DFT results

1. β-Si3N4 (space group P63/m), Ce substituting for Si, 1 in 12: GGA-PBEsol cell length a 7.745 Å, cell parameter along the c axis 2.986 Å, mean dopant-site bond length (CN = 4) 2.121 Å, ΔV/V (per-atom volumes) 6.306 %
2. CaSb2, film with its surfaces parallel to the (010) planes, ~9 Å thick, outermost Ca replaced by Eu: GGA-PBE magnetization M 1.13 Bohr magnetons per atom
3. HfZr3Si4Se4 (space group I4mm): PET-OMAD-S+D3(BJ) (machine-learned potential) volume 17.2 Å³/atom
4. trigonal NaLi2H3 (space group P-3m1, #164): MACE-MPA-0+D3(BJ) (machine-learned potential) enthalpy of formation -0.43 eV/atom
5. SbPO4 (space group P21/m), sheet, 1 layer: PBE+D3(BJ) CBM depth below vacuum 2.32 eV
6. rhombohedral ordered Mg0.6Zn0.4O (space group R-3m, #166), neutral Mg vacancy (V_Mg) (site 2 of 2), 40 atoms per supercell, pure elements as reference: r2SCAN+D3(BJ)-ATM (remark: doubtful: it includes the strain energy of another functional's geometry) ΔE_f 9.02 eV
7. tetragonal CoCuAl2 (space group P4/mmm, #123): r²SCAN magnetization M 0.18 Bohr magnetons per atom
8. triclinic ordered AsSbSe0.5STe1.5 (space group P-1, #2): PBE+D3(BJ) enthalpy of mixing ΔH_mix from the C2/m end members As2Sb2S3Te3 and As2Sb2Se3Te3 -0.674 meV atom⁻¹
9. monoclinic ordered SnS0.5Se0.5 (space group P21/m, #11), ultrathin sheet, N = 2 layers: HSE03 calculated electronic band gap 1.11 eV
10. tetragonal CuO (space group P42/mmc, #131): GGA-PBEsol volume 10.7 Å³/atom; vs experiment: CuO (C2/c): volume 9.85 Å³/atom (diffraction)
11. In2SeS (space group P-3m1): LDA directional harmonic mean hole mass ⟨1/m_h*⟩⁻¹ 0.112 mₑ
12. cubic Ta4InTe4Se4 (space group F-43m, #216): r²SCAN mean density of states in a window of roughly ±0.4 eV centred on E_F 0.602 states/eV per atom